Simulation summary

With PET-MAD-S 1.6 (machine-learned potential), we obtain for TeO2 in Fdd2 (uniaxial strain ∥ [010]: +1%) an atomic volume of 16 Å^3/atom. Experiment gives unstrained TeO2 (P41212) a volume of 14.70 Å³/atom (diffraction).
With DFT (PBEsol), we obtain for SiF3 in Fm-3m an atomic volume of 15 Å^3/atom.
Calculations on LaCuSi in P6_3/mmc with DFT (PBEsol) yield an atomic volume of 21 Å^3/atom. In the lab, it shows a volume of 21.41 Å³/atom (diffraction).
With MACE-MPA-0 (machine-learned potential), we obtain for MnRhTe in F-43m an atomic volume of 19 Å^3/atom.
With HSE06 hybrid DFT, we obtain for LuTi2Ga4 in I4/mmm (uniaxial strain ∥ [001]: +1.2%) an atomic volume of 17 Å^3/atom.
With HSE06 hybrid DFT, we obtain for Li3IrO4 in Cmmm (remark: not the ground state) an atomic volume of 9 Å^3/atom.
Calculations on Ga7N5As2 in R3m with GFN1-xTB (tight binding) yield an atomic volume of 16 Å^3/atom.
Calculations on KRhS2 in R-3m with r2SCAN meta-GGA yield an atomic volume of 24 Å^3/atom.
With BEEF-vdW, we obtain for Rb3PSe4 in I-43m an atomic volume of 37 Å^3/atom.
With DFT (PBEsol), we obtain for anatase TiO2 in I4_1/amd (-0.8% (001) biaxial strain) an atomic volume of 11 Å^3/atom. Experimentally, unstrained TiO2 (I41/amd) has a volume of 12.01 Å³/atom (diffraction).
With rVV10, we obtain for Bi4SSeTe4 in Pm an atomic volume of 33 Å^3/atom.
Calculations on post-aragonite SrCO3 in Pmmn with HSE06 hybrid DFT yield an atomic volume of 12 Å^3/atom. Measurements on SrCO3 (Pnma) find a volume of 12.95 Å³/atom (diffraction).